Q: What does DFT (LDA) give for Hf3Rh2Ti (space group P4/mmm, No. 123) (remark: doubtful: it includes the strain energy of another functional's geometry)?
A: The formation enthalpy is -0.61 eV/atom.

Q: What does DFT-HSE06 give for CrNbO6Sr2 (space group C2/m, No. 12) (remark: not the ground state; without LO-TO splitting)?
A: The highest Γ-point phonon frequency is 857 cm⁻¹.

Q: What does HISS give for Ag2K (space group Imma, No. 74) (cell parameters taken from KIn2)?
A: The calculated band-gap energy is 0.00 eV.

Q: What does DFT-r2SCAN give for InLuNi4 (space group F-43m, No. 216)?
A: The electronic DOS in a window of about ±0.2 eV centered on the Fermi energy is 0.730 states/eV per atom.

Q: What does DFT-PBEsol give for HfNb2Ta2 (space group C2/m, No. 12) (cell parameters taken from TiTa2Nb2)?
A: The lowest zone-center optical phonon frequency (negative if imaginary) is 66.55 cm⁻¹.

Task: estimate the PET-MAD-S 1.6 (machine-learned potential) result for F8SrY2 (space group C2/m, No. 12) (uniaxial strain ε = -0.5% along [001]).
Answer: energy relative to the unstrained structure 0.145 meV per atom and uniaxial normal stress (compression negative) -0.710 GPa

Task: estimate the MACE-MPA-0 (machine-learned potential) result for Cd6HfO8 (space group Fm-3m, No. 225).
Answer: volume 14.4 Å3/atom

Q: What does DFT-r2SCAN give for Ru2Ge3 (space group P-4c2) (at 6 GPa)?
A: The volume is 14.8 Å3/atom.
In the lab, Ru2Ge3 (P-4c2) at ambient pressure shows a volume of 14.76 Å³/atom (diffraction).

Task: estimate the DFT-PBEsol result for Ca2HfS4 (space group I4/mmm) (remark: doubtful: the gap is so narrow that the bands may be crossed or inverted).
Answer: calculated band-gap energy 0.09 eV

Task: estimate the DFT-HSE06 result for OY4 (space group Pm-3m, No. 221).
Answer: volume 24.5 Å3/atom

Task: estimate the GLLB-SC result for Al2InP3 (space group I-4m2, No. 119) (uniaxial strain ε = +3% along [001]).
Answer: calculated band-gap energy 2.58 eV

Task: estimate the DFT-HSE06 result for CsScCdBr6 (space group P312).
Answer: bulk elastic modulus 13 GPa

Q: What does MS2 give for HfNTi2 (space group Cmmm, No. 65) (remark: doubtful: it includes the strain energy of another functional's geometry)?
A: The formation enthalpy is -1.06 eV/atom.

Q: What does PET-MAD-S 1.6 (machine-learned potential) give for HgLi2PbTe4 (space group I-42m, No. 121)?
A: The bulk elastic modulus is 26 GPa.

Q: What does DFT (LDA) give for PdAuAgIn2 (space group P3m1)?
A: The calculated band-gap energy is 0.00 eV.

Q: What does r²SCANh give for N2OZr2 (space group C2/m, No. 12)?
A: The calculated band-gap energy is 3.23 eV.